CaSn₂S₃ [P-3m1]; B3LYP; computed smallest direct gap 1.581 eV; median energy of the optical transitions 4.682 eV
TiMnAs [P-62m]; GGA-PBEsol; volume 13.3 Å³/atom
CaIrO3-type magnesium metagermanate, +1% equibiaxial strain in (001); TASK (remark: doubtful); hole mass (harmonic mean over directions) 1.636 m_e
LuAlC [Cmcm]; PET-MAD-S 1.6 (machine-learned potential); bulk modulus 102 GPa
R-niobium(V) oxide; GLLB-SC; hole mass (harmonic mean over directions) 2.382 m_e
Hg3Cd5S7Se [P3m1]; AM05; hole mass (harmonic mean over directions) 0.195 m_e
VZnGa2 [I-4m2], +1.2% uniaxial strain along [001]; r2SCAN meta-GGA; lattice constant a 3.636 Å; lattice constant c 8.700 Å; density 7.385 g/cm³; mean distance to the nearest neighbour 2.571 Å; shortest distance from Zn to its first shell of neighbours 2.571 Å; longest distance from Zn to its first shell of neighbours 2.835 Å
Ti₂Cu₃ [P4/nmm], sheared by +1.12% between the [100] and [001] axes; SevenNet-l3i5 (machine-learned potential); energy relative to the unstrained cell 0.304 meV/atom; shear stress 0.630 GPa
ErPtO2 [R-3m]; GGA-PBEsol; formation energy -1.98 eV/atom
C6Cl2N4S2 [P21/c], at 4 GPa; r²SCAN+D3(BJ); electron effective mass 1.31 m_e
TiSeO [P31], on the lattice of GeSeO; HSE06 hybrid DFT; electron effective mass 2.87 m_e
Cd₅ZnSe₅Te [P3]; PET-OMat-S (machine-learned potential); bulk modulus 44 GPa
Hf₂Ni₄ZnGa [P-3m1]; r2SCAN meta-GGA; lattice constant a 4.037 Å; lattice constant c 7.943 Å; density 10.77 g/cm³; mean distance to the nearest neighbour 2.487 Å
Sr₂ZnPAs [Cmc2₁]; GGA-PBEsol; bulk modulus 50 GPa
CaAgAs [P-6m2]; GGA-PBEsol; volume 22.4 Å³/atom [lab value: CaAgAs (P-62m): volume 21.32 Å³/atom (diffraction)]
Mg₈SeTe₇ [Pmm2]; MACE-MPA-0 (machine-learned potential); shear modulus (Hill average) 12.58 GPa; Young's modulus (Hill average) 33.96 GPa; Poisson's ratio (Hill average) 0.350; longitudinal speed of sound in a polycrystal 3.868 km/s; transverse speed of sound in a polycrystal 1.857 km/s; elastic Debye temperature 193.4 K
PbSnS₂ [Amm2], +1% equibiaxial strain in (001); HISS (remark: doubtful: the k-points may have missed a band edge, or a crossing of bands); computed smallest direct gap 1.936 eV
TaPtTe₅ [Cmcm], +1.5% equibiaxial strain in (010); rev-vdW-DF2; density of states within about 0.4 eV of the Fermi level 0.325 states/eV per atom; energy relative to the unstrained cell 5.682 meV/atom; mean in-plane stress, positive in tension 2.022 GPa
WZnGa₂ [I-4m2]; r2SCAN meta-GGA (remark: without LO-TO splitting); highest zone-center phonon 239 cm-1
Au₂SnSb [P4/mmm], ε = +1.6% along [110], all other strain components zero; HSE06 hybrid DFT; density of states within about 0.2 eV of the Fermi level 0.392 states/eV per atom; mean Fermi velocity 12.48 10⁵ m/s
GeSi7 [P-4m2]; r2SCAN meta-GGA; volume 20.4 Å³/atom
Na₂Sb₂SeS₃ [C2/m]; PET-OMAD-S (machine-learned potential); volume 23.2 Å³/atom
Mg2In3MnS8 [R-3m]; GGA-PBEsol; volume 21.3 Å³/atom
B₆P₃AsSb₂ [P3m1]; GGA-PBEsol; bulk modulus 136 GPa